Simulation summary

Cs2Li2Br3Cl (space group P4mm, no. 99) / DFT (PBE) / volume: 33.5 Å³ per atom
BeZnO2 (space group I-42d, no. 122), neutral missing zinc atom (VZn), 32-atom supercell, referenced to the pure elements / MACE-MPA-0 (machine-learned potential) / formation energy: 4.49 eV
Sn2SiC (space group R3m, no. 160) / PET-OMat-S (machine-learned potential) / volume: 21.8 Å³ per atom
RuTi (space group Pm-3m, no. 221), (110)-oriented surface, slab thickness = 6.4 Å / DFT-LDA / work function: 4.89 eV
Ti4NbN5 (space group I4/m) / PET-MAD-S 1.6 (machine-learned potential) / formation energy: -1.83 eV per atom
SnGe2SiO8 (space group Imm2, no. 44) / DFT (PBEsol) / volume: 9.7 Å³ per atom
CsRbTiF6 (space group P3m1, no. 156), (11-20)-oriented surface, slab thickness = 9.1 Å / HSE06 hybrid DFT / electron affinity: 3.00 eV
InBP2 (space group P3m1), (11-20) surface, 7.2 Å film / optB86b-vdW / ionization energy: 5.01 eV
In2GaAl3N6 (space group P31m, no. 157) / r2SCAN meta-GGA / calculated widest gap near the Fermi level: 1.853 eV / calculated gap between filled and empty levels: 1.853 eV
Fe3Co (space group Pmma, no. 51) / EAM (force field) (remark: without LO-TO splitting) / highest zone-center phonon: 320 cm⁻¹
α-germanium selenide (space group Pnma, no. 62), atomically thin sheet, N = 4 layers / rev-vdW-DF2 / electron affinity: 3.90 eV; vs expt.: GeSe (Pnma): electron affinity 4.27 eV (ionisation energy less the band gap)
RhCo2 (space group P-3m1, no. 164), (11-20)-oriented surface, slab thickness = 5.2 Å / DFT (PBE) / work function: 4.45 eV
Sn3Si5 (space group R3m, no. 160), phosphorus incorporated on the silicon sublattice (PSi) (site 4 of 5), 1-in-20 doping, with +1.6% equibiaxial strain parallel to (0001) / DFT (PBEsol) (remark: doubtful: it includes the strain energy of another functional's geometry) / substitution energy: 0.26 eV
2H-silver, (0001)-oriented surface, slab thickness = 9.5 Å / DFT (PBEsol) / work function: 4.59 eV; vs expt.: Ag (fcc, Fm-3m): work function 4.3 eV
H4SnN2F2 (space group C2/m, no. 12), atomically thin sheet, N = 2 layers / DFT-LDA / ionization energy: 6.13 eV
CsRbH2 (space group R-3m, no. 166), (11-20)-oriented surface, slab thickness = 11.0 Å / WC (remark: doubtful: it includes the strain energy of another functional's geometry) / surface energy: 0.23 J/m²
Mg5HgSTeSe4 (space group Cm) / DFT (PBEsol) / hole mass (harmonic mean over directions): 0.406 m_e / energy of mixing from Mg5HgSTe5 and Mg5HgSSe5 in the Cm structure: 21.76 meV/atom
Cd3HgTe4 (space group Cm), (010) surface, 11.5 Å film / DFT (PBEsol) / calculated smallest direct gap: 1.166 eV; vs expt.: Cd0.75Hg0.25Te (alloy, F-43m): optical gap 1.15 eV (film, electrodeposited as x = 0.72, annealed at 300 C with Hg loss, optical absorption)
rock-salt hafnium carbide (space group Fm-3m, no. 225), (001)-oriented surface, slab thickness = 13.8 Å / WC (remark: doubtful: it includes the strain energy of another functional's geometry) / surface energy: 2.01 J/m²; vs expt.: HfC (phase not stated): mean surface energy 1.825 J/m² (1773 K, multiphase equilibrium)
quartz (silica) (space group P3221, no. 154), (0001)-oriented surface, slab thickness = 9.2 Å / DFT-LDA (remark: doubtful: it includes the strain energy of another functional's geometry) / surface energy: 2.46 J/m²; vs expt.: SiO2 (quartz, P3121): mean surface energy 0.78 J/m² (powder)
Si2CGe (space group P3m1, no. 156), (11-20)-oriented surface, slab thickness = 6.9 Å / DFT-LDA (remark: doubtful: it includes the strain energy of another functional's geometry) / surface energy: 0.60 J/m²
α-MoO3 (space group Pnma), sheet, 2 layers / r2SCAN+rVV10 / hole mass (harmonic mean over directions): 1.154 m_e
TaNb (space group Cmmm, no. 65), (010)-oriented surface, slab thickness = 13.9 Å / WC / density of states within about 0.2 eV of the Fermi level: 1.354 states/eV per atom
InGa5P6 (space group Cm, no. 8) / r2SCAN meta-GGA / hole mass (harmonic mean over directions): 0.225 m_e